crystal, symmetry, case, method, remark, result, observed
Au4Ba3Ga4, "Immm, orthorhombic", "neutral vacant Ga site, Ga-rich", r2SCAN, -, E_f 0.52 eV, -
wurtzite cadmium(II) selenide, -, -, "the study of doping limits (r²SCAN, against HSE06's band edges)", -, n-type doping limit below the CBM -0.98 eV; EF − EV at the p-type doping limit -0.23 eV, -
O5ScTi2, "C2/c, monoclinic", -, r2SCAN, -, rigidity modulus 88 GPa; Young's modulus E 230 GPa, -
Ca7Sc16SnSe32, C2/m, (001) surface, r2SCAN, may be polar, surface energy σ 0.58 J m-2, -
zinc-blende boron nitride, -, -, r²SCAN+rVV10, -, surface energy of the most stable (001) termination 5.598 J m-2, -
HgN3, P21/c, (100) surface, r²SCAN+rVV10, -, ionization potential (IP) 6.29 eV, -
AuTa, "P4/mmm, tetragonal", (110) surface, r2SCAN, -, surface energy σ 2.06 J m-2, -
Be3O4Sr, "P-62c, hexagonal", (0001) surface, r²SCAN+rVV10, from the mean of two faces 1.7 eV apart, depth of the conduction band minimum below the vacuum level in semilocal DFT 0.84 eV; ionization potential (semilocal DFT) 5.38 eV, -
O3PdSr2, "Immm, orthorhombic", -, G0W0 from r²SCAN (with r²SCAN's spin-orbit coupling added), -, theoretical lowest direct G₀W₀ quasiparticle gap including SOC 2.56 eV; theoretical energy difference between the lowest direct and fundamental quasiparticle gaps (G₀W₀ including spin–orbit coupling) 0.40 eV, -
In2Pt3, "P63/mmc, hexagonal", (10-13) surface, r2SCAN, -, surface energy σ 1.31 J m-2, -
dicalcium lead tetraoxide, "Pbam, orthorhombic", -, G0W0 from r²SCAN, -, theoretical Eg^G₀W₀ 3.16 eV, "optical gap 2.94 eV (from a Tauc plot, at an unstated temperature, by diffuse reflectance, on a powder)"
O7SSe8Zr8, "R3, rhombohedral", -, r²SCANh, -, average volume per atom 17.3 Å³ per atom, -
ordered CdTe0.75Se0.25, "P-43m, cubic", Sb substituting for Se, "the study of a defect (r²SCAN+rVV10, against HSE06's band edges, with one trapped carrier's self-interaction removed)", -, ΔHf of the defect at EF = E_VBM + Eg/2 in its most favorable growth limit 0.71 eV, -
Zr2TiO6, Pbcn, (211) surface, r²SCAN+rVV10, -, surface energy σ 1.51 J m-2, -
Cu4ZrS4, I-42m, -, HSE06, -, theoretical E_gap 1.64 eV, -
AgNZr3, "Cmcm, orthorhombic", (130) surface, r2SCAN, -, surface energy σ 1.76 J m-2, -